Simulation summary

Task: estimate the PBE+D3(BJ) result for HgO₄S (#31).
Answer: cell parameter a 6.616 angstrom, length of lattice vector b 4.860 angstrom, c 4.912 angstrom, density 6.238 g/cc, average nearest-neighbor distance ⟨dNN⟩ 1.620 angstrom and mean interlayer distance 4.860 angstrom
In the lab, it shows a = 6.572, b = 4.778, c = 4.812 Å (diffraction, on the paper's own axes) and a density of 6.47 g/cm³ (orthorhombic, 298 K).

Q: What does HSE06@PBE give for a Si dopant on a B site in a sheet of BN (1 in 16)?
A: The ionisation energy is 5.24 eV.